Calculated properties

compound & symmetry & case & lab value & functional & calculated minimum vertical band gap [eV] \\
\hline
GeS & No. 186 & 2D sheet, 1-layer slab & bulk GeS (Pnma): smallest direct gap 1.6 eV (single crystal, room-temperature absorption) & HISS & 3.835 \\